HSEsol gives the (110) surface of YScN2 (I41/amd) (9.9 Å film) a calculated E$_{g}$ (direct) of 1.807 eV. HSE06 gives Na$_{4}$TlI$_{5}$(100) surface (Immm) (9.1-Å-thick slab) a calculated E$_{g}$ (direct) of 3.721 eV. In experiments on bulk MgTe (F-43m), the band gap is 3.6 eV. HSE06+D3 predicts that a sheet of magnesium telluride (MgTe) (R$\bar{3}$m) (3-layer slab) has a calculated E$_{g}$ (direct) of 3.383 eV. HSE06 predicts that the (010) surface of PbCdOCl2 (P21/c) (12.0 Å film) has a calculated E$_{g}$ (direct) of 4.564 eV. PBEsol predicts that SrPtO$_{3}$(11$\bar{2}$0) surface (R$\bar{3}$) (8.3-Å-thick slab) has a calculated E$_{g}$ (direct) of 0.731 eV. HSE06 gives the (100) surface of AuSbS2 (P-1) (10.7 Å film) a calculated E$_{g}$ (direct) of 2.288 eV. vdW-DF2 predicts that InGa$_{2}$AlO$_{6}$(100) surface (C2/c) (9.3-Å-thick slab) has a calculated E$_{g}$ (direct) of 2.514 eV. HSE12s gives InB$_{3}$N$_{4}$(11$\bar{2}$0) surface (P3m1) (4.1-Å-thick slab) a calculated E$_{g}$ (direct) of 1.455 eV. PBEsol predicts that Rb$_{5}$H$_{3}$Cl$_{2}$(100) surface (C2/m) (18.7-Å-thick slab) has a calculated E$_{g}$ (direct) of 2.283 eV. HSE06 predicts that ordered Sc$_{0.2}$In$_{0.8}$N(100) surface (I4/m) (14.6-Å-thick slab) has a calculated E$_{g}$ (direct) of 1.441 eV. HSE06 gives In$_{2}$GaNSb$_{2}$(11$\bar{2}$0) surface (P3m1) (8.2-Å-thick slab) a calculated E$_{g}$ (direct) of 0.549 eV. HSE06 predicts that RbAu$_{2}$PSe$_{4}$ (I222) has a calculated E$_{g}$ (direct) of 2.281 eV. HSEsol gives SrAuP(001) surface (P2$_{1}$3) (9.8-Å-thick slab) a calculated E$_{g}$ (direct) of 1.032 eV. When bulk KTaN2 (Pbca) is measured, the band gap is 2.5 eV (powder, diffuse reflectance). r2SCAN+rVV10 predicts that KTaN$_{2}$(110) surface (I$\bar{4}$2d) (8.2-Å-thick slab) has a calculated E$_{g}$ (direct) of 1.229 eV. HSE06 gives RaBe$_{2}$P$_{2}$(100) surface (I4/mmm) (11.3-Å-thick slab) a calculated E$_{g}$ (direct) of 0.988 eV. HISS predicts that a sheet of ordered AuBr$_{0.5}$I$_{0.5}$ (P4$_{2}$cm) (1 layer thick) has a calculated E$_{g}$ (direct) of 3.312 eV and a harmonic average of the effective mass of holes over crystal directions of 0.387 mₑ.